Task: estimate the DFT-PBEsol result for Mo5Zr (No. 65).
Answer: volume per atom 16.1 Å^3/atom

Q: What does DFT-r2SCAN give for Ag2Al2NiRh (No. 99) (at 5 GPa)?
A: The volume per atom is 13.9 Å^3/atom.

Q: What does DFT-PBEsol give for Sr2ZrNbO6 (I4/m)?
A: The volume per atom is 13.3 Å^3/atom.

Task: estimate the PET-OMAD-S+D3(BJ) (machine-learned potential) result for CBr4 (I-42m).
Answer: volume per atom 26.8 Å^3/atom
When CBr4 (C2/c) is measured, the volume is 31.88 Å³/atom (diffraction).

Q: What does DFT (LDA) give for NaCaIrH6 (P42/mmc)?
A: The volume per atom is 9.7 Å^3/atom.

Q: What does DFT-PBEsol give for C4HfTaV2 (No. 12) (+4.5% uniaxial strain along [100])?
A: The volume per atom is 10.4 Å^3/atom.

Q: What does DFT-PBEsol give for Ca2Ga4Na (No. 71) (-2.25% biaxial strain in the (100) plane)?
A: The volume per atom is 22.7 Å^3/atom.

Q: What does DFT-PBEsol give for Ge7Si6Sn3 (No. 160)?
A: The volume per atom is 23.7 Å^3/atom.

Q: What does DFT-r2SCAN give for IrAg2CuAl4 (P3m1) (+1.5% biaxial strain in the (0001) plane)?
A: The volume per atom is 16.0 Å^3/atom.

Q: What does PET-MAD-S 1.6 (machine-learned potential) give for Au3CuLa2Sb4 (No. 115)?
A: The volume per atom is 24.3 Å^3/atom.

Q: What does DFT-PBEsol give for CaF6Ni (No. 148) (+3.6% biaxial strain in the (11-20) plane)?
A: The volume per atom is 13.3 Å^3/atom.

Task: estimate the DFT (LDA) result for B19 PtV (No. 51) (+1.2% uniaxial strain along [100]).
Answer: volume per atom 13.6 Å^3/atom
In experiments on unstrained PtV (P4/mmm), the volume is 14.08 Å³/atom (diffraction).

Task: estimate the SOGGA11 result for Mg5Zr3 (No. 139).
Answer: volume per atom 23.2 Å^3/atom

Task: estimate the DFT-PBEsol result for PuRh2Si2 (No. 139) (remark: not the ground state).
Answer: volume per atom 16.0 Å^3/atom

Task: estimate the DFT-PBEsol result for Rh7Zn (Fm-3m).
Answer: volume per atom 13.5 Å^3/atom

Task: estimate the DFT-r2SCAN result for AsIn2P (No. 6).
Answer: volume per atom 27.1 Å^3/atom

Task: estimate the DFT (LDA) result for AgO3V (No. 148).
Answer: volume per atom 11.2 Å^3/atom
In experiments on AgO3V (C2/c), the volume is 14.08 Å³/atom (diffraction).

Task: estimate the rVV10 result for Li7Zn (No. 225).
Answer: volume per atom 17.8 Å^3/atom

Task: estimate the EAM (force field) result for AgAuPt6 (No. 123) (+3% biaxial strain in the (001) plane).
Answer: volume per atom 15.5 Å^3/atom

Q: What does rev-vdW-DF2 give for MoPt3S8 (No. 12)?
A: The volume per atom is 18.5 Å^3/atom.

Q: What does DFT-r2SCAN give for GaSnBi (I4mm) (+1% biaxial strain in the (100) plane)?
A: The volume per atom is 26.0 Å^3/atom.

Q: What does rVV10 give for F2H3NOSSi (No. 2) (at 0.5 GPa)?
A: The volume per atom is 12.7 Å^3/atom.

Task: estimate the DFT-PBEsol result for AgBiTe2 (No. 122).
Answer: volume per atom 37.0 Å^3/atom
In experiments on AgBiTe2 (P-3m1), the volume is 29.89 Å³/atom (diffraction).

Q: What does PET-MAD-S 1.6 (machine-learned potential) give for Au2SnTe3 (No. 36)?
A: The volume per atom is 32.7 Å^3/atom.